Formula	Space group	experiment	Theory	Remark	Calculated Eg [eV]
rhombohedral Ba4CaZnSe2O12	R-3m	-	HSE	-	2.47
monoclinic Ge3As2Te6	Cm	-	HSE	-	0.32
SrNd2Co2Si3O12	I41/acd	-	r2SCAN+U	4f levels left out	2.94
SrZnPF	P4/nmm	-	HSE	-	1.71
orthorhombic CuAsO4	Cmmm	-	r2SCAN+U+rVV10	-	0.43
monoclinic Lu15CuTi16O56	C2/m	-	HSE	-	1.90
rutile SnO2	P4_2/mnm	band gap 3.7 eV (rutile)	an optimally tuned hybrid with spin-orbit coupling	-	3.63
scheelite SrWO4	I4_1/a	-	HSE	-	6.07
rhombohedral CsC6	R-3m	-	r²SCAN	-	0.00
trigonal ReAu5Bi6Sb6	P-3	-	r²SCAN	-	0.00
monoclinic RbZn7Sc15HfO32	Cm	-	r2SCANh	-	4.88
NaSr4SiS4	Ccce	-	HSE	-	1.52
triclinic Mg23RuW8O48	P1	-	r2SCANh	-	1.82
monoclinic KNaTiO2(O2)	C2/c	-	HSE	-	4.51
tetragonal CrNbO4	P-42_1m	CrNbO4 (alloy, P42/mnm): band gap 2.39 eV (UV-vis diffuse reflectance)	HSE	-	3.63
monoclinic Cu16Mg8RuSi7Se24S8	Cm	-	r2SCANh	-	1.30
triclinic Ti15Sn4WO40	P1	-	r2SCANh	-	0.95
monoclinic Sn3WSe5	Pc	-	HSE06+D3	-	1.01
tetragonal BaSr2SiO5	I4/mcm	-	HSE	-	5.45
cubic Co3RuAl4	Im-3m	-	r²SCAN	-	0.00
hexagonal VRe3N2	P-6m2	-	HSE	-	0.00
Al2(CN2)3	C2/m	-	r²SCAN	-	3.11
tetragonal CsAl2SbTe2	P-4m2	-	HSE	-	1.74
triclinic NaGdCd10O8S4	P1	-	HSEsol	-	1.41